First-principles data

Experimentally, RbH (Fm-3m) has a band gap of 4.91 eV (powder, optical transmission).
Task: estimate the PBEsol result for rock-salt RbH (Fm-3m).
Answer: theoretical band gap 2.7 eV

Q: What does AM05 give for InAl2N2P (11-20) (P3m1) (5.2 Å film)?
A: The theoretical band gap is 0.6 eV.

Task: estimate the r²SCAN+rVV10 result for a 2D slab of HfZrS4 (C2/m) (2 layers).
Answer: theoretical band gap 1.5 eV

Q: What does PBE+D3(BJ) give for La8O4Se7S (P1)?
A: The theoretical band gap is 2.1 eV.

In experiments on bulk PbTe (cubic, Fm-3m), the band gap is 0.31 eV (298 K).
Q: What does HSE06 give for rock-salt PbTe (001) (Fm-3m) (9.8 Å film)?
A: The theoretical band gap is 1.3 eV.

Task: estimate the PBE result for InGaNSb (P3m1).
Answer: theoretical band gap 0.0 eV

As measured, bulk PtSi (B31, Pnma) has a band gap of 0 eV (a metal, no gap).
Q: What does PBE give for orthorhombic PtSi (010) (9.0 Å film)?
A: The theoretical band gap is 0.0 eV.

Measurements on In5P2As3 (alloy, F-43m) find a band gap of 0.79 eV (film, 77 K, photoluminescence).
Task: estimate the r2SCAN result for In5P2As3 (11-20) (R3m) (8.5 Å film).
Answer: theoretical band gap 1.4 eV

Q: What does r2SCAN give for inverse Heusler Mn2CoSi (110) (F-43m) (6.0 Å film)?
A: The theoretical band gap is 0.0 eV.

Task: estimate the PBEsol result for Cd2TiSnO6 (R3).
Answer: theoretical band gap 2.2 eV

Experimentally, HfTiO4 (orthorhombic, Pbcn) has an optical gap of 3.42 eV (film, annealed, indirect allowed transition, XPS Hf:Ti 0.38:0.62, optical absorption).
Q: What does PBEsol give for HfTiO4 (C2/m)?
A: The theoretical band gap is 2.7 eV.

Task: estimate the PBE result for Ga3As2Sb (100) (I-4m2) (4.1 Å film).
Answer: theoretical band gap 1.0 eV

Task: estimate the r²SCAN+rVV10 result for Cu2As (100) (P4/nmm) (5.6 Å film).
Answer: theoretical band gap 0.0 eV

Experiment gives bulk ZrTiO4 (alloy, Pbcn) a band gap of 3.65 eV (diffuse reflectance at room temperature).
Task: estimate the r²SCAN0 result for ZrTiO4 (100) (Pmma) (5.8 Å film).
Answer: theoretical band gap 4.9 eV

Task: estimate the HSE06 result for Ge3Si5 (Amm2).
Answer: theoretical band gap 1.1 eV

Experiment gives bulk Li2O (Fm-3m) a band gap of 8.0 eV (single crystal).
Q: What does HSE06@PBE give for the (111) surface of Li2O (Fm-3m) (13.2 Å film)?
A: The theoretical band gap is 4.3 eV.